Computed values

PET-OMAD-S (machine-learned potential) run on CdMg2AsP (Pmm2), -2.4% strain applied along the [010] axis finished: volume per atom = 20.1 Å3/atom
DFT (PBE) run on Mg14SiBi (Amm2), +1.5% biaxial strain in the (001) plane finished: volume per atom = 23.2 Å3/atom
RPBE run on Mg2CdHgTe4 (magnesium cadmium mercury telluride) (Cm), (001)-plane biaxial strain: -1.5% finished: volume per atom = 36.6 Å3/atom
DFT-LDA run on AuCrO2 (gold chromium oxide) (C2/m) finished: volume per atom = 11.1 Å3/atom
DFT (r2SCAN) run on NiAs-type CrTe finished: volume per atom = 23.8 Å3/atom [experiment: volume 21.31 Å³/atom (diffraction)]
PET-OMat-S (machine-learned potential) run on Ge3Si3N8 (P-6), (0001)-plane biaxial strain: -3% finished: volume per atom = 11.1 Å3/atom
DFT (PBEsol) run on cuprite (Cu2O), (001)-plane biaxial strain: -1.5% finished: volume per atom = 12.6 Å3/atom [experiment: unstrained Cu2O (Pn-3m): volume 12.96 Å³/atom (diffraction)]
DFT (PBE) run on NaSb3O9 (P6/mmm), (0001)-plane biaxial strain: +1% finished: volume per atom = 15.2 Å3/atom